Nb3O5 [P1, #1] was studied in PBEsol, where its average volume per atom equals 12 Å^3/atom.
Experiment gives SeO2 (P42/mbc) a volume of 14.65 Å³/atom (173 K, diffraction). selenious anhydride [P1, #1] was studied in BEEF-vdW, where its average volume per atom equals 18 Å^3/atom.
Nb2MoRu4Ag [P4/mmm, #123] was studied in rMS-RPBEl, where its average volume per atom equals 15 Å^3/atom.
C14H8AuBi6O2 [P-1] (at 3 GPa) was studied in rVV10, where its average volume per atom equals 14 Å^3/atom.
ordered Ge0.125Si0.875 [R-3m, #166] (biaxial ε_∥ = +0.8%, (0001) plane) was studied in GFN1-xTB (tight binding), where its average volume per atom equals 24 Å^3/atom.
Within PET-MAD-S 1.6 (machine-learned potential), In3Al4P4As3 [R3m] (at 4.5 GPa) is found to have an average volume per atom of 22 Å^3/atom.
Within MACE-MPA-0 (machine-learned potential), Zr4IrRhCo2 [Amm2, #38] is found to have an average volume per atom of 18 Å^3/atom.
VRhPd6 [P4/mmm, #123] was studied in SevenNet-l3i5 (machine-learned potential), where its average volume per atom equals 15 Å^3/atom.
Within PET-OMat-S (machine-learned potential), FePd4Si2 [R-3m, #166] is found to have an average volume per atom of 15 Å^3/atom.
VMn2Sn [P4/mmm] was studied in TM (remark: doubtful), where its average volume per atom equals 14 Å^3/atom.
Within PET-OMat-S (machine-learned potential), MgCd3Nb4Bi4 [Amm2, #38] is found to have an average volume per atom of 24 Å^3/atom.
WSSe [P3m1, #156] (biaxial ε_∥ = -0.75%, (0001) plane) was studied in HSE06+D3, where its average volume per atom equals 19 Å^3/atom.
As measured, unstrained ScSe (Fm-3m) has a volume of 20.09 Å³/atom (diffraction). rock-salt scandium monoselenide (biaxial ε_∥ = -1.5%, (111) plane) was studied in PBEsol, where its average volume per atom equals 19 Å^3/atom.
Experimentally, Ag3AsO4 (P-43n) has a volume of 14.31 Å³/atom (diffraction). Within PBEsol, trisilver arsenate [C2/c, #15] is found to have an average volume per atom of 14 Å^3/atom.
TiV2CrC4 [R3m, #160] (biaxial ε_∥ = +0.75%, (0001) plane) was studied in PBEsol, where its average volume per atom equals 9 Å^3/atom.
Au4AgCuAl2 [R-3m] was studied in r2SCAN, where its average volume per atom equals 16 Å^3/atom.
Within B1WC, CsCuF6 [R-3, #148] is found to have an average volume per atom of 17 Å^3/atom.
Within r2SCAN, Fe5Ge [P-3m1] (no spin) is found to have an average volume per atom of 11 Å^3/atom.
SrMnSn3 [Pm-3m, #221] was studied in HSE06 (remark: not the ground state), where its average volume per atom equals 29 Å^3/atom.
Within PBEsol, HfTiAsSb [P63mc] is found to have an average volume per atom of 20 Å^3/atom.
ScZr2Rh4Zn [R-3m, #166] (biaxial ε_∥ = -3%, (11-20) plane) was studied in PBEsol, where its average volume per atom equals 16 Å^3/atom.
La3B2C2O2 [C2/m, #12] was studied in AM05, where its average volume per atom equals 15 Å^3/atom.
As measured, NpBr3 (P63/m) has a volume of 29.73 Å³/atom (diffraction). neptunium(III) bromide [P6_3/m, #176] was studied in r2SCAN-L, where its average volume per atom equals 30 Å^3/atom.
Within EAM (force field), WPd3Cu2 [P4/mmm, #123] (biaxial ε_∥ = +1%, (001) plane) is found to have an average volume per atom of 15 Å^3/atom.